Task: estimate the GW (G0W0@HSE06) result for ClCsF6 [R-3].
Answer: computed electronic band gap 7.2 eV

Task: estimate the HISS result for a (001)-cut slab of Co2Ni2Pt (approximately 8 Å in thickness, {110}-oriented in the parent tetragonal frame, palladium in place of the outermost cobalt).
Answer: computed electronic band gap 0.0 eV

Q: What does PBEsol+DMFT give for CuTiZr [Cm]?
A: The computed electronic band gap is 0.0 eV.

Q: What does hybrid DFT (HSE06) give for the (101) surface of Mg4Sc5Rh [P4/mmm] (9.6 Å film)?
A: The computed electronic band gap is 0.0 eV.

Task: estimate the hybrid DFT (HSE06) result for CsK2OCl [P4/mbm].
Answer: computed electronic band gap 1.9 eV

Q: What does HSE03+SOC give for the (100) surface of MgPt2Al [I4/mmm] (8.2 Å film)?
A: The computed electronic band gap is 0.0 eV.

Task: estimate the DFT (r2SCAN) result for the (0001) surface plane of BaPb3 [R-3m] (d_slab = 14.3 Å).
Answer: computed electronic band gap 0.0 eV
As measured, bulk BaPb3 (R-3m) has a band gap of 0 eV (a metal, no gap).

Q: What does HSE06+D3 give for a sheet of LiCdI3 [C2/m] (1 layer)?
A: The computed electronic band gap is 4.0 eV.

Q: What does DFT-PBEsol give for the (11-20) surface plane of RhY2Zn6 [P-3m1] (d_slab = 11.1 Å)?
A: The computed electronic band gap is 0.0 eV.

Q: What does HSE12s+SOC give for the (101) surface of YNi2Cu4 [I4/mmm] (3.8 Å film)?
A: The computed electronic band gap is 0.0 eV.

Q: What does DFT (r2SCAN) give for AlFeRuTa [F-43m]?
A: The computed electronic band gap is 0.5 eV.

Task: estimate the MS-B86bl result for CrMoN6Ta2W2 [C2/m].
Answer: computed electronic band gap 0.0 eV

Task: estimate the DFT-PBEsol result for the (1 0 0) surface plane of As4In5P [Imm2] (d_slab = 8.6 Å).
Answer: computed electronic band gap 0.9 eV

Q: What does HISS give for the (1 0 0) surface plane of Ge2ScY2 [P4/mbm] (d_slab = 10.9 Å)?
A: The computed electronic band gap is 0.0 eV.

Q: What does r2SCAN+D3(BJ) give for the (1 0 0) surface plane of Cd3S5Zn2 [Imm2] (d_slab = 5.9 Å)?
A: The computed electronic band gap is 2.4 eV.

Task: estimate the HSE12 result for the (1 0 0) surface plane of AuLaPdSn2 [P4/nmm] (d_slab = 9.2 Å).
Answer: computed electronic band gap 0.0 eV

Task: estimate the DFT-PBEsol result for the (1 0 0) surface plane of zinc telluride [P42/mnm] (d_slab = 18.5 Å).
Answer: computed electronic band gap 1.6 eV
In experiments on bulk ZnTe (F-43m), the band gap is 2.26 eV (bulk).

Task: estimate the HSE12 result for a 2D form of Mo4S4Se6W [Cm] (1-layer).
Answer: computed electronic band gap 2.2 eV

Task: estimate the r2SCAN+SOC result for the (10-10) surface plane of Mo4Nb3W2 [P-3m1] (d_slab = 11.7 Å).
Answer: computed electronic band gap 0.0 eV

Task: estimate the DFT-PBEsol result for HfIr3Sc2 [P4/mmm].
Answer: computed electronic band gap 0.0 eV

Task: estimate the EV93 result for Ir2Rh [I4/mmm].
Answer: computed electronic band gap 0.0 eV

Q: What does hybrid DFT (HSE06) give for the (1 0 0) surface plane of Cd2HgS2Se [Cmc21] (d_slab = 12.6 Å)?
A: The computed electronic band gap is 1.9 eV.

Task: estimate the HSE03+SOC result for a (110)-cut slab of MgPt2Y (≈7 Å thick, Mg → Cd substitution at the outermost Mg sites).
Answer: computed electronic band gap 0.0 eV

Task: estimate the hybrid DFT (HSE06) result for Pb8Ru [P-62m].
Answer: computed electronic band gap 0.0 eV